{"formula": "Fe3Al2Ge", "sg": "P63/mmc", "xc": "r2SCAN+DMFT at 600 K with a fixed double counting, paramagnetic, with an assumed rate for phonons", "electrical resistivity ρ of the paramagnetic phase at 600 K from DMFT [μΩ cm]": 154}
{"formula": "KAlF4", "sg": "P4/mbm", "xc": "DD-RSH-CAM", "calculated band gap [eV]": 14.35}
{"formula": "tetragonal Nb3Te2", "sg": "I4/mmm, tetragonal", "xc": "r2SCAN", "transport spin polarization (negative if minority spins dominate) [%]": 0.00, "lowest plasma frequency ω_p along any direction [eV]": 1.59, "maximum plasma frequency over all directions [eV]": 5.06, "bulk resistivity times mean free path, ρ_0λ [10⁻¹⁶ Ω m²]": 17.0, "ρλ along the best axis [10⁻¹⁶ Ω m²]": 12.1, "product of bulk resistivity and mean free path along the least favourable axis [10⁻¹⁶ Ω m²]": 91.9}
{"formula": "Hf3GeC", "sg": "Cmcm", "xc": "r2SCAN", "lowest principal resistivity ρ_min at 300 K (phonon scattering only) [μΩ cm]": 16.82}
{"formula": "alpha-Ga4GeO8", "sg": "C2/m, monoclinic", "xc": "Boltzmann equation in the hybrid HSE06", "wave-like tunneling fraction of κ_L at 300 K from the Boltzmann transport equation with HSE06 [%]": 2.59, "max/min LTC anisotropy at 300 K (DFT-HSE06 + BTE)": 2.41, "κ_L along the lowest-κ direction at 300 K (HSE06, BTE) [W/m·K]": 9.20, "phonon ⟨Γ/ω⟩ at 300 K (HSE06, BTE) [%]": 1.46, "Tr(κ_ph)/3 at 300 K at the HSE06 level [W/m·K]": 14.9}
{"formula": "hexagonal Fe3PW2", "sg": "P6_3/mmc, hexagonal", "xc": "PBEsol", "crystal density [g/cm3]": 13.42, "energy relative to competing phases [meV atom⁻¹]": 23, "N(E_F) [per eV per atom]": 1.27}
{"formula": "rhombohedral Li6MgPd12", "sg": "R-3, rhombohedral", "xc": "r2SCAN+rVV10", "width of the energy window where the principal components of Re ε differ in sign [eV]": 0.00, "metric chroma (C*)": 4, "lightness index L*": 81, "a*": -1, "colour coordinate b*": 3, "lowest principal plasma energy [eV]": 2.26}
{"formula": "trigonal O6SrTeV", "sg": "P312, trigonal", "xc": "Boltzmann equation in the hybrid HSE06", "wave-like tunneling fraction of κ_L at 300 K from the Boltzmann transport equation with HSE06 [%]": 8.50, "phonon ⟨Γ/ω⟩ at 300 K (HSE06, BTE) [%]": 3.27}
{"formula": "pyrochlore O7Sm2Ti2", "xc": "r2SCAN", "G-modulus [GPa]": 107, "E [GPa]": 274}
{"formula": "trirutile-type MgO6Ta2", "case": "temperature: 300, mass of: Ta, mass: 121.8", "xc": "Boltzmann equation in r2SCAN, with Ta's mass set to 121.8", "average lattice thermal conductivity at 300 K (BTE, r2SCAN) with the atomic mass of one element changed [W/m·K]": 6.76, "maximum directional κ_L at 300 K from the r2SCAN phonon Boltzmann transport equation with one element's mass modified [W/m·K]": 6.85, "κ_lat along the lowest-conductivity axis (T = 300 K, BTE, r²SCAN, mass of one atomic species changed) [W/m·K]": 6.56, "lattice thermal conductivity anisotropy κ_max/κ_min at 300 K with one element's mass changed (BTE, r2SCAN)": 1.04, "orientationally averaged lattice thermal conductivity κ_l at 300 K with monoisotopic elements and mass substitution on one species (Peierls–Boltzmann equation, r2SCAN) [W/m·K]": 6.78, "mean phonon Γ/ω at 300 K (r2SCAN BTE, atomic mass of one species altered) [%]": 3.17}
{"formula": "hexagonal SbSc4Te3", "sg": "P6_3/mmc, hexagonal", "xc": "r2SCAN, for the best-conducting or the mean polarisation", "remark": "above a zero of ε1 at 1.40 eV that is too damped to count", "lowest plasmon energy for the most conductive or the average polarisation [eV]": 16.50}
{"formula": "trigonal MgNiO9Ti3Zn", "sg": "P3, trigonal", "xc": "r2SCAN+U", "remark": "without scattering by spins", "κ_L along a at 300 K (BTE, r2SCAN+U) [W/m·K]": 5.53, "lattice contribution to the thermal conductivity along b at 300 K (Peierls–Boltzmann equation, r2SCAN with a Hubbard U correction) [W/m·K]": 5.53, "phonon thermal conductivity in the c direction at 300 K from the BTE with r2SCAN+U force constants [W/m·K]": 6.33, "largest eigenvalue of κ_lat (r2SCAN+U, phonon BTE, T = 300 K) [W/m·K]": 6.33, "κ_l,avg (300 K, isotopically pure, BTE, r²SCAN+U) [W/m·K]": 5.84}
{"formula": "orthorhombic FeSi2", "xc": "r2SCAN", "mean atomic volume [Å³ per atom]": 12.2, "measured": "volume 12.54 Å³/atom (diffraction)"}
{"formula": "tetragonal Ag2AlInTe4", "sg": "I-4, tetragonal", "xc": "HSE06", "calculated band gap [eV]": 1.52}
{"formula": "monoclinic Co2In5Zr4", "sg": "P2/m, monoclinic", "xc": "r2SCAN, with independent particles", "k (film, λ = 365 nm)": 3.05, "refractive index n of the film at 365 nm": 2.87}
{"formula": "orthorhombic ReTiW2", "sg": "Immm, orthorhombic", "case": "(010) face", "xc": "r2SCAN", "surface formation energy [J/m2]": 3.29}
{"formula": "Li3P", "sg": "P63/mmc", "xc": "perturbation theory (r2SCAN)", "ion-clamped dielectric constant passed to AMSET": 6.1}
{"formula": "hexagonal AcBiLi", "sg": "P-6m2, hexagonal", "xc": "r2SCAN+rVV10", "maximum local magnetic moment [μB]": 0.25, "magnetization [T]": 0.12, "magnitude of the spin polarization at the Fermi level [%]": 43}
{"formula": "chalcopyrite AgGaTe2", "xc": "derived from AMSET without the carriers' screening of phonons (r2SCAN's bands fitted to HSE06's, with spin-orbit coupling), and from the phonons' Boltzmann equation (r2SCAN)", "p-type zT_max at 600 K with κ_lat extrapolated from 300 K": 0.781}
{"formula": "orthorhombic NbPSe", "sg": "Immm, orthorhombic", "xc": "r2SCAN", "r2SCAN plasma frequency [eV]": 2.98, "line resistivity at 8 nm linewidth and 300 K (square cross-section, r2SCAN) [μΩ cm]": 60.1, "phonon-limited resistivity at 77 K from the Ziman formula (r2SCAN) [μΩ cm]": 6.40, "τ_Drude (300 K, r2SCAN) [fs]": 9.8, "temperature coefficient of resistivity (TCR) due to electron-phonon scattering at 300 K, calculated with r2SCAN [% per K]": 0.390, "ratio of the largest to the smallest principal resistivity calculated with r2SCAN": 2.05}
{"formula": "tetragonal CuGa5Sc", "sg": "P4/mmm, tetragonal", "xc": "r2SCAN", "magnetic moment per atom [μ_B/atom]": 0.00}
{"formula": "monoclinic BCDy2", "sg": "C2/m, monoclinic", "case": "(40-3) face", "xc": "r2SCAN", "E_vac − E_F [eV]": 3.11}
{"formula": "tetragonal AgCu2SbSe4", "sg": "I-42m, tetragonal", "xc": "r2SCAN", "mean atomic volume [Å³ per atom]": 24.2}
{"formula": "monoclinic AgCd2Se4Tl", "sg": "Cm, monoclinic", "xc": "HSE06", "calculated band gap [eV]": 0.08}